Na3Ca3P2Sb (P-62m), on the lattice of Na3Sr3P2Sb by hybrid DFT (HSE06) => theoretical energy gap 1.08 eV
Ti$_{3}$Ir$_{2}$NiGa$_{2}$Al (Amm2, no. 38) by r²SCAN+SOC => theoretical energy gap 0.00 eV
Si$_{2}$CN$_{4}$ (Aea2, no. 41), +2.4% [100] uniaxial strain by LMBJ => theoretical energy gap 5.92 eV
Rb$_{2}$ZnCl$_{4}$ (I4/mmm, no. 139) by B3LYP => theoretical energy gap 4.97 eV
InAl7As5Bi3 (R3m), on the lattice of InAl7As5Sb3 by hybrid DFT (HSE06) => theoretical energy gap 0.60 eV
HfNbWAl$_{9}$ (Fmm2, no. 42) by DFT (r2SCAN) => theoretical energy gap 0.00 eV
PbGe (Imm2, no. 44), constrained to the SnGe lattice by HSE03+SOC => theoretical energy gap 0.00 eV
rhombohedral RbK2LaCl6 (R3, rhombohedral), +1.5% uniaxial deformation along [0001] by hybrid DFT (HSE06) => theoretical energy gap 6.65 eV
ordered Zr$_{0.5}$Ti$_{0.5}$ (P-3m1, no. 164), 2/2 superlattice by DFT-PBEsol => theoretical energy gap 0.00 eV
V6PtMg (Pm-3) by hybrid DFT (HSE06) => theoretical energy gap 0.00 eV
Cu$_{2}$HgSiSTe$_{2}$Se (Cm, no. 8), shear strain of +1.2% between the [001] and [010] directions by WC (remark: doubtful: the gap is so narrow that the bands may be crossed or inverted) => theoretical energy gap 0.08 eV
Ga$_{2}$Te$_{5}$ (I4/m, no. 87), +2.4% biaxial strain in (001), no Poisson relaxation by MS2 => theoretical energy gap 1.30 eV; vs observed: Ga2Te5 (I4/m): smallest direct gap = 1.36 eV (film, optical absorption corrected for scattering)
ordered In$_{0.5}$Ga$_{0.5}$P (P3m1, no. 156), under 0.5 GPa by hybrid DFT (HSE06) => theoretical energy gap 1.49 eV; vs observed: In0.5Ga0.5P (alloy) at ambient pressure: band gap = 1.99 eV (13 K, direct)
TlCdBiCl6 (P312) by GLLB-SC => theoretical energy gap 5.72 eV
CoPdPt$_{2}$N (P4/mmm, no. 123) by WC => theoretical energy gap 0.00 eV
Ti$_{3}$InN (Pmmm, no. 47), constrained to the Zr$_{3}$InN lattice by hybrid DFT (HSE06) => theoretical energy gap 0.00 eV
Al$_{3}$B$_{2}$As$_{5}$ (R3m, no. 160) by M06-SX => theoretical energy gap 1.40 eV
CaCdV$_{2}$O$_{7}$ (C2, no. 5) by evGW0@r²SCAN => theoretical energy gap 5.60 eV
ordered CuIn$_{0.2}$Al$_{0.8}$ (P4/mmm, no. 123) by r²SCAN+SOC => theoretical energy gap 0.00 eV
TaSi2C3 (P3m1), +2% uniaxial strain along [0001] by SCAN => theoretical energy gap 0.00 eV
Ag$_{2}$CdSiS$_{4}$ (Pmn2$_{1}$, no. 31), ε$_{biax}$ = +1.2% in the (010) plane by v2-sregTM => theoretical energy gap 1.25 eV; vs observed: unstrained Ag2CdSiS4 (Pmn21): band gap = 2.56 eV (powder, diffuse reflectance)
TaCo$_{3}$Al$_{2}$ (P4/mmm, no. 123) by hybrid DFT (HSE06) => theoretical energy gap 0.00 eV
rock-salt SrO (Fm-3m) by GW (G0W0@r²SCAN) => theoretical energy gap 5.18 eV; vs observed: band gap = 5.7 eV
KAuS (Cmcm, no. 63) by revTPSS => theoretical energy gap 2.19 eV
VInF3 (Pm-3m), -1% biaxial strain in the (111) plane by hybrid DFT (HSE06) => theoretical energy gap 2.30 eV
ordered In$_{0.5}$Al$_{0.5}$P$_{0.5}$As$_{0.5}$ (R3m, no. 160) by DFT (r2SCAN) => theoretical energy gap 1.72 eV
Ca$_{4}$BiTe$_{2}$Br (I4/mmm, no. 139) by hybrid DFT (HSE06) => theoretical energy gap 1.82 eV
NaH$_{2}$N (P-42$_{1}$m, no. 113) by DFT (LDA) => theoretical energy gap 2.74 eV
ScMg3AlO6 (R3m) by GAM => theoretical energy gap 4.02 eV
HfZnGa2 (C2/m) by DFT-PBEsol => theoretical energy gap 0.00 eV
RbAlSi (P6$_{3}$/mmc, no. 194), constrained to the KAlSi lattice by hybrid DFT (HSE06) => theoretical energy gap 0.79 eV
SiSn (P-6m2), at 0.5 GPa by DFT-PBEsol (remark: doubtful: the gap is so narrow that the bands may be crossed or inverted) => theoretical energy gap 0.08 eV